Simulation summary

SevenNet-0 (machine-learned potential) run on trichromium silicide [Pm-3n], at p = 4 GPa finished: volume = 11.3 Å³ per atom [observed: Cr3Si (Pm-3n) at ambient pressure: volume = 11.81 Å³/atom (diffraction)]
PBE run on CsTlI3 [Pm-3m] finished: volume = 49.7 Å³ per atom
PBE run on Zr2TiHfO8 [Immm] finished: volume = 12.4 Å³ per atom
PBEsol+D3(BJ) run on Mg3Sb2 [P-3m1] finished: volume = 24.5 Å³ per atom [observed: volume = 26.18 Å³/atom (diffraction)]
MS2 run on carbon [Fd-3m] finished: volume = 5.6 Å³ per atom [observed: volume = 5.67 Å³/atom (313 K, diffraction)]
PBE run on Al6N5P [Cm] finished: volume = 12.1 Å³ per atom
PBE run on scheelite-type silver pertechnetate, [001] axis strained uniaxially by +1% finished: volume = 14.6 Å³ per atom [observed: unstrained AgTcO4 (I41/a): volume = 13.84 Å³/atom (100 K, diffraction)]
PBE run on titanium orthosilicate [Pmma], biaxially strained by +1.5% in the (001) plane finished: volume = 20.9 Å³ per atom
MACE-MPA-0 (machine-learned potential) run on PbYPS [P4/mmm] finished: volume = 24.8 Å³ per atom
MEAM (force field) run on MnFe2 [Cmme] finished: volume = 11.9 Å³ per atom
PBE run on Bi12Cr4Ba [Immm] finished: volume = 29.8 Å³ per atom
BLYP+D3(BJ) run on 2H-stannic sulfide, biaxially strained by -0.8% in the (0001) plane (remark: doubtful: it relaxed to a cell whose proportions differ from the given one's by over 8%) finished: volume = 22.3 Å³ per atom